HfNbN$_2$ [P$\bar{6}$m2] was studied in DFT-PBEsol, where its volume equals 11 Å³/atom.
Within DFT-PBEsol, Sb3N5 [Cmcm] (+2.4% uniaxial strain along [001]) is found to have an energy relative to the unstrained cell of 5.873 meV/atom and a uniaxial stress, positive in tension of 5.674 GPa.
GeC$_3$ [P$\bar{6}$m2] (keeping the SiC$_3$ lattice) was studied in PBE+D3(BJ) (remark: doubtful), where its elastic constant C11 equals 613.1 GPa, its elastic constant C12 equals 494.1 GPa, its elastic constant C13 equals 15.92 GPa, its elastic constant C33 equals 26.11 GPa and its elastic constant C44 equals -19.68 GPa.
Within DFT (LDA), Rh [Fm-3m] is found to have a density of states within about 0.2 eV of the Fermi level of 1.240 states/eV per atom, a mean Fermi velocity of 6.389 10⁵ m/s, a shear modulus (Hill average) of 185.6 GPa, a Young's modulus (Hill average) of 466.3 GPa, an elastic constant C11 of 505.0 GPa and an elastic constant C12 of 225.9 GPa. As measured, it has a shear modulus of 147 GPa (fcc, 298 K, annealed), a Young's modulus of 379 GPa (fcc), a C11 of 412.6 GPa (single crystal, 300 K) and a C12 of 194 GPa (single crystal).
Within DFT-PBEsol, FePt$_2$Ni$_2$ [Imm2] is found to have a volume of 13 Å³/atom.
Within LDA (VWN), germanium monoxide [P4/nmm] is found to have a mean electron mass of 0.31 m_e.
HfMn6Sn6 [P6/mmm] (spins alternating (10-11) planes) was studied in DFT-PBE, where its density of states within about 0.4 eV of the Fermi level equals 0.925 states/eV per atom, its largest spin moment on one atom equals 2.955 μB and its energy relative to the ferromagnetic start equals 154.3 meV per Mn atom. Experimentally, HfMn6Sn6 (P6/mmm) has an ordered moment of 2.18 μB (powder, for Mn, 2 K, neutron diffraction).
WSiC$_2$ [P6$_3$mc] was studied in PET-OMat-S (machine-learned potential), where its elastic constant C44 equals 69.50 GPa, its Poisson's ratio (Hill average) equals 0.332, its longitudinal speed of sound in a polycrystal equals 6.277 km/s, its transverse speed of sound in a polycrystal equals 3.148 km/s and its elastic Debye temperature equals 462.5 K.
ordered Ga$_{0.2}$Sc$_{0.6}$Al$_{0.2}$N [Cm] was studied in DFT-r2SCAN, where its mean distance from the Ga site to its 6 nearest neighbours equals 2.180 Å.
Within PW91, RuFeIn$_2$ [P4/mmm] (at p = 6 GPa) is found to have a density of states within about 0.2 eV of the Fermi level of 1.137 states/eV per atom, a mean Fermi velocity of 2.632 10⁵ m/s, a spin polarisation near the Fermi level of -71.49 % and a largest spin moment on one atom of 2.039 μB.
Within PBE+D3(BJ), ZrGeTe [P4/nmm] ([001] axis strained by +2.4%, remaining dimensions unchanged) is found to have an energy relative to the unstrained cell of 3.925 meV/atom and a uniaxial stress, positive in tension of 2.742 GPa.
Within EAM (force field), Mo$_{12}$Pt$_2$AgAl [P2/m] is found to have a volume of 16 Å³/atom.
Fe$_4$Co$_3$Pd [Im$\bar{3}$m] (keeping the Fe$_4$Co$_3$Ni lattice) was studied in DFT-PBEsol, where its net moment equals 2.1 μB/atom.
ordered Cd$_{0.5}$Zn$_{0.5}$S$_{0.125}$Te$_{0.875}$ [Cm] (+2% (100) biaxial strain) was studied in MACE-MPA-0+D3(BJ) (machine-learned potential), where its volume equals 31 Å³/atom.
Within DFT-r2SCAN, scandium tantalate [Pc] is found to have a lattice constant a of 5.037 Å, a lattice constant b of 5.083 Å, a lattice constant c of 5.180 Å, a density of 7.351 g/cm³, a mean distance to the nearest neighbour of 1.996 Å and a β of the conventional cell of 99.04 °.
Within MACE-MPA-0 (machine-learned potential), cooperite (platinum(II) sulfide) (biaxially strained by +3% in the (100) plane, cell otherwise fixed) is found to have a lowest optical phonon at the zone centre (negative if imaginary) of 88.71 cm⁻¹.